DFT results

crystal, space group, system, experimental value, theory, remark, result
TiRhAl2, P4/mmm, -, -, MACE-MPA-0 (machine-learned potential), -, C44 103.5 GPa; Poisson's ratio from the Hill-averaged bulk and shear moduli 0.343; isotropic aggregate VP 6.336 km s⁻¹; shear sound speed (polycrystalline) 3.099 km s⁻¹; θD from elastic constants 421.6 K
CNNb4Ru2, P-3m1, -, -, PET-MAD-S 1.6 (machine-learned potential), -, ΔHf -0.54 eV per atom
WTaSi (tungsten tantalum silicide), Ima2, on the lattice of HfTaSi, -, DFT-PBEsol, -, electron-phonon resistivity at 300 K 82.7 μΩ·cm
hcp elemental magnesium, -, at 4 GPa, Mg (P63/mmc) at ambient pressure: volume 23.24 Å³/atom (diffraction), MEAM (force field), -, mean atomic volume 21.2 A^3/atom
AlSb (aluminium antimonide), F-43m, -, smallest direct gap 2.22 eV, r²SCANh, -, theoretical Eg^dir 2.553 eV
NiAs-type CuSn, P63/mmc, -, -, DFT-PBEsol, -, C13 56.45 GPa; C33 166.7 GPa; C44 54.92 GPa; Poisson's ratio from the Hill-averaged bulk and shear moduli 0.312; isotropic aggregate VP 4.181 km s⁻¹; shear sound speed (polycrystalline) 2.186 km s⁻¹
wurtzite BP, P63mc, at 2 GPa, "BP (zincblende, F-43m) at ambient pressure: electron mass 0.67 m_e (300 K)", PBE+D3(BJ), -, average electron effective mass 0.34 m0
B2 ruthenium monoaluminide, Pm-3m, at 3 GPa, -, PET-OMAD-S (machine-learned potential), without LO-TO splitting, highest phonon wavenumber at q = 0 (without LO–TO splitting) 326 1/cm